{"formula": "Pt7Ga2Sn", "sg": "I4/mmm", "case": "(100) surface, 6.1 Å film", "xc": "mBEEF", "remark": "doubtful: it includes the strain energy of another functional's geometry", "surface energy σ [J/m2]": 1.6}
{"formula": "Al3PO7", "sg": "#160", "case": "neutral Al vacancy (V_Al), 33 atoms per supercell", "xc": "DFT (PBEsol)", "net magnetic moment of the simulation cell (spin only) [Bohr magnetons]": 2.999, "largest atomic spin magnetic moment [Bohr magnetons]": 0.516}
{"formula": "Hf4Zr2CN5", "sg": "#12", "case": "(010) face, 14.5 Å thick film", "xc": "SOGGA", "WF [eV]": 3.1}
{"formula": "Sn2Ge5", "sg": "#2", "case": "Sb incorporated on the Ge sublattice (Sb_Ge) (site 2 of 5), 1-in-20 replacement", "xc": "DFT (r2SCAN)", "remark": "doubtful", "ΔE_sub [eV]": 0.6}
{"formula": "MgZn3Se3Te", "sg": "#160", "case": "(11-20) face, 10.3 Å thick film", "xc": "DFT (PBEsol)", "surface energy σ [J/m2]": 0.4}
{"formula": "Sc5HfN4", "sg": "C2/m", "case": "(100) surface, 6.7 Å film", "xc": "MACE-MPA-0 (machine-learned potential)", "surface energy σ [J/m2]": 1.1}
{"formula": "In3Ga2As2PSb2", "sg": "#5", "xc": "DFT (PBEsol)", "remark": "doubtful: it relaxed to a cell whose proportions differ from the given one's by over 8%", "E_f [eV atom⁻¹]": -0.1}
{"formula": "ZrP2O6F2", "case": "isolated sheet", "xc": "r2SCAN+SOC", "IP [eV]": 8.3}
{"formula": "ZrInSb2", "sg": "#38", "case": "(010) face, 5.9 Å thick film", "xc": "AM05", "remark": "doubtful", "electronic density of states near the Fermi level (within about 0.2 eV) [states/eV per atom]": 0.630}
{"formula": "AuNiBi2", "sg": "P-3m1", "case": "(10-10) surface, 7.5 Å film", "xc": "vdW-DF3-opt1", "WF [eV]": 4.4}
{"formula": "MgTi2Ir2", "sg": "#127", "xc": "hybrid DFT (HSE06)", "calculated band gap [eV]": 0.0}
{"formula": "gamma-manganese selenide", "case": "(10-10) face, 14.3 Å thick film", "xc": "SCAN+rVV10", "remark": "not the ground state", "calculated band gap [eV]": 0.9, "lab value": "MnSe (P63mc): band gap = 3.5 eV (nanostructure, optical gap)"}
{"formula": "Zr2TiZn3", "sg": "P4/mmm", "case": "(101) surface, 12.2 Å film", "xc": "vdW-DF3-opt1", "WF [eV]": 4.1}
{"formula": "Al8C3N4", "sg": "R-3m", "case": "Fe substituting for Al (next to 1 C and 3 N), 1 in 24", "xc": "SevenNet-l3i5 (machine-learned potential)", "ΔE_sub [eV]": 2.8}
{"formula": "cadmium oxide", "sg": "#140", "case": "(110) face, 10.8 Å thick film", "xc": "hybrid DFT (HSE06)", "conduction band minimum below the vacuum level [eV]": 4.2}
{"formula": "CaB2SiO6", "sg": "#148", "xc": "hybrid DFT (HSE06)", "calculated largest E_g near the Fermi energy [eV]": 7.820, "calculated HOMO-LUMO energy gap ΔE_HL [eV]": 7.820}
{"formula": "Al2MoO6", "sg": "#136", "case": "(001) face, 4.3 Å thick film", "xc": "hybrid DFT (HSE06)", "calculated band gap [eV]": 3.1}
{"formula": "ordered Zn0.2Cd0.8S", "sg": "#82", "xc": "AK13", "orientationally averaged effective hole mass (harmonic average) [mₑ]": 0.547, "50th-percentile optical transition energy [eV]": 7.201}
{"formula": "BaAl2O4", "sg": "P6322", "case": "P substituting for O (5-fold site), 1 in 24", "xc": "DD-RSH-CAM", "calculated HOMO-LUMO energy gap ΔE_HL [eV]": 2.784, "net magnetic moment of the simulation cell (spin only) [Bohr magnetons]": 1, "largest atomic spin magnetic moment [Bohr magnetons]": 0.357}
{"formula": "KGaTe2", "sg": "#12", "xc": "DFT (r2SCAN)", "unit-cell parameter a [Å]": 7.239, "lattice parameter b [Å]": 4.182, "cell length c [Å]": 8.587, "density [g/cm³]": 4.846, "mean nearest-neighbour distance [Å]": 3.033, "mean bond length at the K site for 6-fold coordination [Å]": 3.522}
{"formula": "Ce2N2Se", "sg": "#164", "case": "(10-11) face, 9.1 Å thick film", "xc": "hybrid DFT (HSE06)", "calculated minimum direct band gap [eV]": 1.561}
{"formula": "Ca2Pd2Bi", "case": "(100)-oriented film, approximately 8 Å thick, indexed in the ordered unit cell, with Sr on the outermost Ca sites", "xc": "rev-vdW-DF2", "calculated band gap [eV]": 0.0}
{"formula": "Mg4BeZnS4Se2", "sg": "#38", "xc": "PET-OMat-S+D3(BJ) (machine-learned potential)", "volume per atom [Å³/atom]": 17}
{"formula": "RaSr3S4", "sg": "Cmmm", "xc": "TPSS", "calculated largest E_g near the Fermi energy [eV]": 2.444, "calculated HOMO-LUMO energy gap ΔE_HL [eV]": 2.444}